Q: What does HSE06@PBE give for a (11-20)-oriented Cd3S2Se surface (No. 156) (6.4 Å thick film)?
A: The electron affinity is 3.99 eV.

Q: What does vdW-DF-cx give for a (001)-oriented NaSbO2 surface (No. 15) (4.4 Å thick film)?
A: The electron affinity is 2.21 eV.

Task: estimate the r2SCAN+rVV10 result for a (110)-oriented zinc-blende InSb surface (No. 216) (14.1 Å thick film).
Answer: electron affinity 4.10 eV
Measurements on it find an electron affinity of 4.59 eV (single crystal, (110) face, photoelectric threshold minus gap).

Task: estimate the optB88-vdW result for a sheet of Cu2WS2Se2 (No. 35) (2-layer) (remark: doubtful).
Answer: electron affinity 4.44 eV

Q: What does PBEsol give for the (100) surface of HfZrO4 (Pmmn) (7.1 Å film)?
A: The electron affinity is 2.35 eV.

Task: estimate the SCAN result for a (11-20)-oriented SnGeSi4 surface (No. 156) (film thickness: 8.1 Å, termination: H).
Answer: electron affinity 3.41 eV

Task: estimate the HSE06 result for a (11-20)-oriented MgCdTe2 surface (No. 160) (7.0 Å thick film).
Answer: electron affinity 3.38 eV

Q: What does HSE06 give for a (11-20)-oriented CuGaSTe surface (No. 160) (4.0 Å thick film)?
A: The electron affinity is 3.35 eV.

Q: What does LDA give for a (11-20)-oriented MgZnSe2 surface (No. 156) (8.2 Å thick film)?
A: The electron affinity is 3.97 eV.

Q: What does PBEsol give for a (0001)-oriented SnO2 surface (No. 152) (10.4 Å thick film)?
A: The electron affinity is 5.63 eV.
In the lab, SnO2 (P42/mnm) shows an electron affinity of 4.45 eV.

Task: estimate the HSE06 result for a sheet of WMoTe3S (remark: doubtful).
Answer: electron affinity 3.45 eV

Q: What does HSE06@PBE give for a (110) film of CdO (approx. thickness 14 Å, Mg instead of the outermost Cd)?
A: The electron affinity is 4.75 eV.

Task: estimate the HSE06@PBE result for the (010) surface of PbSO3 (P21/m) (8.0 Å film).
Answer: electron affinity 3.09 eV

Task: estimate the PBE result for the (010) surface of GeSi2N4 (P21/m) (5.9 Å film).
Answer: electron affinity 4.48 eV

Task: estimate the rev-vdW-DF2 result for a sheet of Sn2SSe3 (No. 6) (3-layer) (remark: doubtful).
Answer: electron affinity 5.63 eV

Task: estimate the HSE06@PBE result for the (10-10) surface of wurtzite CdSe (P63mc) (18.7 Å film).
Answer: electron affinity 4.45 eV
Experimentally, CdSe (wurtzite, P63mc) has an electron affinity of 4.95 eV (300 K).

Q: What does PBE+D4 give for a (110)-oriented rock-salt NaCl surface (No. 225) (4.0 Å thick film)?
A: The electron affinity is 2.09 eV.
In experiments on NaCl (Fm-3m), the electron affinity is 0.8 eV (published photoelectric threshold minus luminescence-excitation gap).

Q: What does r2SCAN+rVV10 give for a (10-10)-oriented Cu2InAlO4 surface (No. 164) (10.8 Å thick film)?
A: The electron affinity is 4.23 eV.

Task: estimate the PBE+D3 result for a (010)-oriented InAlN2 surface (No. 33) (16.6 Å thick film).
Answer: electron affinity 4.19 eV

Q: What does PBE+D3(BJ) give for a sheet of Ti2N2ClBr (Pmm2) (1 layer) (remark: doubtful)?
A: The electron affinity is 5.53 eV.

Task: estimate the PBE+D3(BJ) result for a sheet of WSSe (No. 160) (1 monolayer) (remark: doubtful).
Answer: electron affinity 3.23 eV

Q: What does HSE06@PBE give for a (11-20)-oriented KYF4 surface (No. 166) (7.9 Å thick film)?
A: The electron affinity is 0.92 eV.

Q: What does PBEsol give for a (110)-oriented rock-salt MgO surface (12.0 Å thick film)?
A: The electron affinity is 2.60 eV.
In experiments on MgO (Fm-3m), the electron affinity is 0.85 eV.

Task: estimate the PBE result for the (100) surface of tetragonal SrHfO3 (I4/mcm) (8.7 Å film).
Answer: electron affinity 2.32 eV